PW91 run on W2MoSi6 in C222 finished: atomic volume = 13.7 Å³/atom
DFT (PBEsol) run on HfZrGeSi3 in C2 finished: atomic volume = 16.4 Å³/atom
MACE-MPA-0+D3(BJ) (machine-learned potential) run on rhombohedral antimony telluride in R-3m finished: atomic volume = 31.5 Å³/atom; vs experiment: volume = 31.24 Å³/atom (diffraction)
PET-OMat-S (machine-learned potential) run on 1T-nickel ditelluride in P-3m1 finished: atomic volume = 22.8 Å³/atom; vs experiment: volume = 22.94 Å³/atom (diffraction)
DFT (PBE) run on Pt3NiSi4 in Pmc21 finished: atomic volume = 14.6 Å³/atom
MACE-MPA-0 (machine-learned potential) run on chalcopyrite copper gallium diselenide in I-42d finished: atomic volume = 22.7 Å³/atom; vs experiment: volume = 21.76 Å³/atom (293 K, diffraction)
DFT (PBEsol) run on MnAu2 in I4/mmm finished: atomic volume = 16.2 Å³/atom
PET-OMAD-S (machine-learned potential) run on Sr in Im-3m finished: atomic volume = 51.1 Å³/atom; vs experiment: Sr (Fm-3m): volume = 56.32 Å³/atom (diffraction)
SevenNet-l3i5 (machine-learned potential) run on perovskite CaZrS3 in Pnma finished: atomic volume = 22.5 Å³/atom
EAM (force field) run on AlNi in P4/mmm finished: atomic volume = 11.4 Å³/atom; vs experiment: AlNi (Pm-3m): volume = 11.96 Å³/atom (diffraction)
DFT (PBE) run on ScGaBiAlO6 in R3 finished: atomic volume = 11.3 Å³/atom
MACE-MPA-0 (machine-learned potential) run on Zr3ScN4 in Pm-3m finished: atomic volume = 12.0 Å³/atom